Computed values

monoclinic HfCoIr2Si4 in Pm, -3% biaxial strain in the (001) plane by PBEsol -> volume 13.8 Å³ per atom
orthorhombic GeO2 in C2221 by LDA -> volume 14.8 Å³ per atom; vs lab value: GeO2 (P42/mnm): volume = 9.21 Å³/atom (diffraction)